Computed values

Compound  Symmetry  System  Theory  Result  experiment
SrCaSi  Pnma  -  PBEsol  B0 37 GPa  -
Tl2Sc6Sb3Se6  P-31m  -  r2SCAN  magnetic moment per atom 0.00 μ_B/atom  -
Ag2WSe4  I-42m  -  HSE06  theoretical Eg^dir 2.01 eV; theoretical band gap in the presence of spin-orbit coupling 1.65 eV  -
L12 Pd3Cu  -  -  r2SCAN  formation enthalpy -0.06 eV atom⁻¹  -
BaHfGe3O9  P-6c2  -  r2SCAN  magnetic moment per atom 0.00 μ_B/atom  -
LiMg2Al2PTe4  P21  -  r2SCAN  high-frequency dielectric constant ε∞ (r2SCAN) 5.79  -
SrCaLaCu2ZnSi3  Ama2  -  r2SCAN  density ρ 4.61 g cm⁻³; E_hull (compound itself excluded from the hull) 23 meV/atom; energy of cohesion 3.99 eV atom⁻¹; D(EF) 0.23 per eV per atom  -
Gd7AlV8O32  Fmm2  -  HSE06  theoretical band gap 4.44 eV  -
CuZn23Mo7TcN32  Cm  -  HSEsol  volume 11.8 Å^3/atom  -
CsTi3Bi4Se  P6/mmm  -  r²SCAN+rVV10  density ρ 7.47 g cm⁻³; E_hull (compound itself excluded from the hull) 88 meV/atom; energy of cohesion 3.68 eV atom⁻¹; D(EF) 0.50 per eV per atom  -
Ti12Ta6B36H  Cm  spin-unpolarized  r2SCAN  formation enthalpy -0.95 eV atom⁻¹  -
W4Re4Si16H  Pmm2  no spin  r2SCAN  density ρ 9.96 g cm⁻³; energy of cohesion 5.72 eV atom⁻¹; D(EF) 0.339 per eV per atom  -
YAl3Te6  P-31c  -  HSE06  theoretical band gap 2.41 eV  -
BiGa(BO3)2  C2  -  r²SCAN+rVV10  B0 40 GPa  -
Sc3TiC2  P63/mmc  -  r2SCAN  volume 16.2 Å^3/atom  -
LiSnAsTe  I212121  -  G0W0 with spin-orbit coupling  theoretical band gap 1.63 eV  -
LaIrO3  Pnma  -  HSE06  theoretical Eg^dir 2.32 eV; theoretical band gap in the presence of spin-orbit coupling 2.19 eV  -
Zr8RuRh3Cu4Sn8  P-4  -  r2SCAN  B0 125 GPa  -
Li2IrO3  P21/m  -  HSE06  theoretical Eg^dir 1.57 eV; theoretical band gap in the presence of spin-orbit coupling 1.40 eV  Li2IrO3 (C2/m): band gap = 0.34 eV (optical conductivity onset)
cubic N2O4  Im-3  -  r²SCAN+rVV10  self-trapped hole (STH) binding energy 0.70 eV; STH level depth 1.82 eV  -
Sc4Zr2Nb4SnC8  P2/m  -  r2SCAN  formation enthalpy -0.76 eV atom⁻¹  -
LiMg4Be6AlH24  Cm  -  r2SCAN  volume 10.4 Å^3/atom  -
(010)-oriented AlP surface  Pbam  against: water  r²SCAN+rVV10  ionization potential (semilocal DFT) 5.92 eV; electron affinity χ from a semilocal functional 3.72 eV  -
Zn7Sb16TeF64  C2/m  -  rev-vdW-DF2  formation enthalpy -2.32 eV atom⁻¹  -